Calculated properties

compound; symmetry; case; theory; remark; result; experimental value
Mn2CoSn; Imm2; (112) surface; r²SCAN; on the second side of (112), nearest to Mn; "barrier to splitting adsorbed NH3 in r2SCAN 0.94 eV; barrier to splitting gaseous NH3 in r2SCAN 0.30 eV; transition-state energy for splitting NH3 in r2SCAN 0.3 eV"; -
CdBeTe2; Pca21; -; derived from a search for surface states (r2SCAN+rVV10); may differ on a face or cut of like energy; share of the crystal's semilocal gap that the face keeps 100 %; -
K₄SnSe₄; P4̄2₁c; (111)-oriented surface; r2SCAN+rVV10; -; surface energy 0.36 J/m2; -
NaLiSbAsO₆; R3; -; HSE06; -; calculated band gap 5.07 eV; -
epsilon-indium monoselenide; -; -; HSE06; -; calculated band gap 1.15 eV; band gap 1.31 eV (4 K, near-band-edge photoluminescence peak)
B2 HfIr; Pm3̄m; (111)-oriented surface; GGA-PBEsol; -; surface energy 1.86 J/m2; -
HfPt₅Al; P4/mmm; (111)-oriented surface; r²SCAN; -; surface energy 2.12 J/m2; -
BiBeB₃O₇; Pc; -; HSE06; -; "calculated least direct gap 5.69 eV; calculated band gap with spin-orbit coupling 4.05 eV; density 5.89 g/cm³; energy above competing phases 5 meV/atom"; -
cristobalite-type phosphorus oxynitride; I2₁2₁2₁; -; DD-RSH-CAM; -; calculated band gap 8.66 eV; -
clinopyroxene magnesium metagermanate; C2/c; (110)-oriented surface; band alignment (HSE06, as a correction to r2SCAN+rVV10); about 0.3 eV more on a face of like energy; "limiting barrier from InP by HSE06 0.56 eV; barrier for electrons from InP by HSE06 at the most stable face 0.56 eV"; -
AlGeO₂(AsO₄); P1; -; r2SCAN+rVV10; -; formation energy -2.03 eV/atom; -
Nd₂Te₃O₁₂; C2/c; -; r²SCAN; -; formation energy -1.82 eV/atom; -
BaSr₂Fe₂O₆; I4/mmm; -; r2SCAN+U; -; "largest atomic moment 3.70 μB; magnetisation 0.00 T; lead of parallel spins over the best other order -190 meV per magnetic atom"; -
NiPd2Si3; Pnma; -; r²SCAN; -; formation energy -0.48 eV/atom; -
Bi₃SCl₇; P3m1; -; HSE06; -; calculated band gap 3.32 eV; -
GeSe; Cmcm; orbitals: Ge Se; r2SCAN+D4; -; calculated band gap of a free layer 0.00 eV; -